TiSiO4 (I41md, no. 109) was studied in PBEsol (remark: without LO-TO splitting), where its top zone-centre optical mode equals 872 cm-1.

Within GFN1-xTB (tight binding), SnSi3 (Fmm2) (remark: without LO-TO splitting) is found to have a top zone-centre optical mode of 474 cm-1.

MgCdSi (I-4m2, no. 119) was studied in SevenNet-0 (machine-learned potential) (remark: without LO-TO splitting), where its top zone-centre optical mode equals 293 cm-1.

Within PET-MAD-S 1.6 (machine-learned potential), Cd3SSeTe (P3m1, no. 156) (remark: without LO-TO splitting) is found to have a top zone-centre optical mode of 264 cm-1.

Within PBEsol, hexagonal Na3Sb (P63/mmc, no. 194) (+1.2% isotropic strain within the (11-20) plane) (remark: without LO-TO splitting) is found to have a top zone-centre optical mode of 199 cm-1.

Hg2Ag4Cl5Br (P3m1) was studied in PET-OMAD-S (machine-learned potential) (remark: without LO-TO splitting), where its top zone-centre optical mode equals 205 cm-1.

LuPd3 (Pm-3m) was studied in SevenNet-0 (machine-learned potential) (remark: without LO-TO splitting), where its top zone-centre optical mode equals 150 cm-1.

Within PBEsol, LiSrAlF6 (P312, no. 149) (remark: without LO-TO splitting) is found to have a top zone-centre optical mode of 582 cm-1.

Within PET-MAD-S 1.6+D3(BJ) (machine-learned potential), γ-GaSe (+3% biaxial strain parallel to (0001), zero out-of-plane strain) (remark: without LO-TO splitting) is found to have a top zone-centre optical mode of 293 cm-1. Measurements on unstrained GaSe (γ, R3m) find a highest zone-centre phonon of 307.4 cm⁻¹ (single crystal, 298 K, A1 mode, Raman scattering).

InBNSb (R3m, no. 160) was studied in SevenNet-0 (machine-learned potential) (remark: doubtful: it relaxed to a cell whose proportions differ from the given one's by over 8%; without LO-TO splitting), where its top zone-centre optical mode equals 1019 cm-1.

Ge3C5 (P-43m, no. 215) was studied in PBEsol (remark: without LO-TO splitting), where its top zone-centre optical mode equals 835 cm-1.

Within PBE, cubic zinc-blende AlN (same cell size and shape as GaN) (remark: without LO-TO splitting) is found to have a top zone-centre optical mode of 548 cm-1. Experimentally, AlN (F-43m) has a highest zone-centre phonon of 646 cm⁻¹ (film, infrared spectroscopic ellipsometry).